With r²SCAN, we obtain for AlBa3O4 (space group Pnma) a volume of 19.6 Å³ per atom.
With r²SCAN, we obtain for Ca6N3H2 (space group C2/m) a volume of 17.8 Å³ per atom.
Calculations on In2AgBa5 (space group I4/mcm) with r²SCAN yield a volume of 44.9 Å³ per atom.
Calculations on a random solid solution of GexV1−xS (x = 0.875) (space group Pnma) with r2SCAN+rVV10 (remark: The cell didn't keep the structure that is given, since its layers have bonded to each other (one V-S contact between them has closed from 3.18 to 2.51 Å), so its values are those of a distorted form) yield a volume of 20.1 Å³ per atom.
Calculations on SbSeI (space group Pnma) with revTPSS yield a volume of 32.1 Å³ per atom. Experimentally, it has a volume of 31.15 Å³/atom (diffraction).
With r2SCAN+rVV10, we obtain for La7TcCl12 (space group R-3) a volume of 32.5 Å³ per atom.
With r2SCAN+U, we obtain for NbTiO4 (space group I-4m2) a volume of 12.5 Å³ per atom.
With r²SCAN, we obtain for Ta2TiO6 (space group P-1) a volume of 11.4 Å³ per atom.
Calculations on Ga2Fe3 (space group C2/m) with r²SCAN yield a volume of 12.7 Å³ per atom.
Calculations on KNaBiCl6 (space group P312) with r2SCAN+rVV10 yield a volume of 30.5 Å³ per atom.
Calculations on KCoSe2O8 (space group P-3) with r2SCAN+U yield a volume of 13.9 Å³ per atom.
Calculations on Al2Y3 (space group P42/mnm) with r²SCAN yield a volume of 26.1 Å³ per atom.
With r2SCAN+rVV10, we obtain for C26H22Cl2IrN6 (space group P-1) a volume of 10.5 Å³ per atom. In experiments on it, the volume is 11.11 Å³/atom (298 K, diffraction).
With r2SCAN+rVV10, we obtain for K3O (space group R-3) a volume of 39.6 Å³ per atom.
With r2SCAN+rVV10, we obtain for Bi2Ba5P (space group Pnma) a volume of 41.0 Å³ per atom.
Calculations on Ag2IrLa4 (space group C2/m) with r²SCAN yield a volume of 31.2 Å³ per atom.
Calculations on CePb2LiSe4 (space group P2/m) with r2SCAN+rVV10 yield a volume of 27.2 Å³ per atom.
With r2SCAN+rVV10, we obtain for C12H16N4Na (space group C2/c) a volume of 9.2 Å³ per atom.
Calculations on K6Co3Cl14 (space group P1) with r2SCAN+U+rVV10 yield a volume of 27.2 Å³ per atom.
Calculations on CoP2O7 (space group P-1) with r2SCAN+U yield a volume of 11.8 Å³ per atom.
Calculations on Ba6AsN (space group C2/m) with r2SCAN+rVV10 yield a volume of 45.4 Å³ per atom.
Calculations on LiMnPu2O8 (space group Cmmm) with r²SCAN yield a volume of 11.9 Å³ per atom.
Calculations on Li3Pt3O8 (space group R-3m) with r²SCAN yield a volume of 10.9 Å³ per atom.
With r²SCAN, we obtain for Ni5Cr (space group Amm2) a volume of 10.9 Å³ per atom.